formula, space group, case, theory, computed band gap [eV], expt.
orthorhombic Y3GaO6, "Cmc2_1, No. 36", -, PBE0@PBE, 6.26, "band gap = 5.49 eV (powder, UV-visible absorption)"
trigonal ordered MoSe0.5Te1.5, "P3m1, No. 156", -1% (0001) biaxial strain, HSE06, 1.11, -
tetragonal Fe6Ga2C, "P4/mmm, No. 123", -1.2% (100) biaxial strain, LDA, 0.00, -
orthorhombic TiSi, "Cmmm, No. 65", -1.5% (001) biaxial strain, r2SCAN, 0.00, "unstrained TiSi (Pnma): band gap = 0 eV (metallic, no gap)"